Calculated properties

r2SCAN gives CsAgAsCl6 (C2) (uniaxially strained by +1% along [001]) a lattice parameter a of 7.059 Å, a b-axis length of 11.41 Å, a unit-cell edge length c of 7.612 Å, a crystallographic density Dx of 2.868 g/cm³, a mean nearest-neighbour distance of 2.517 Å and a shortest center-to-vertex distance in the Ag coordination polyhedron of 2.450 Å.
PBEsol predicts that AuAsTe4 (C2/m) has a lattice parameter a of 12.60 Å, a b-axis length of 4.205 Å, a unit-cell edge length c of 7.101 Å, a crystallographic density Dx of 8.305 g/cm³, a mean nearest-neighbour distance of 2.832 Å and an angle between the a and c axes of the conventional cell of 123.7 deg.
Experiment gives unstrained LiPd (Pm-3m) a = 2.977 Å (diffraction). r2SCAN predicts that B2 LiPd (+3% (111) biaxial strain) has a lattice parameter a of 3.001 Å, a crystallographic density Dx of 6.973 g/cm³, a mean nearest-neighbour distance of 2.515 Å, a shortest center-to-vertex distance in the Pd coordination polyhedron of 2.515 Å, a largest Pd–ligand distance in the first coordination shell of 2.627 Å and a strain along the (111) plane normal of -1.881 %.
r2SCAN gives Zr4Si2CN (P-3m1) a lattice parameter a of 3.294 Å, a unit-cell edge length c of 13.49 Å, a crystallographic density Dx of 5.859 g/cm³, a mean nearest-neighbour distance of 2.426 Å, a shortest center-to-vertex distance in the Zr coordination polyhedron of 2.286 Å and a largest Zr–ligand distance in the first coordination shell of 2.304 Å.
r2SCAN gives ordered GaP0.4Sb0.6 (R3m) a lattice parameter a of 4.150 Å, a unit-cell edge length c of 50.91 Å, a crystallographic density Dx of 5.090 g/cm³ and a mean nearest-neighbour distance of 2.477 Å.
HSE06+D3 predicts that ordered HfS1.5Se0.5 (Pm) (-1.5% (100) biaxial strain) has a lattice parameter a of 6.152 Å, a b-axis length of 3.591 Å, a unit-cell edge length c of 6.215 Å, a crystallographic density Dx of 6.436 g/cm³, a mean nearest-neighbour distance of 2.538 Å and a shortest center-to-vertex distance in the Hf coordination polyhedron of 2.514 Å.
r2SCAN gives Ca3Mg (P-6m2) a lattice parameter a of 3.844 Å, a unit-cell edge length c of 11.99 Å, a crystallographic density Dx of 1.564 g/cm³ and a mean nearest-neighbour distance of 3.601 Å.
r2SCAN predicts that GeSb3 (R-3m) has a lattice parameter a of 8.311 Å, a unit-cell edge length c of 11.61 Å, a crystallographic density Dx of 6.282 g/cm³ and a mean nearest-neighbour distance of 2.745 Å.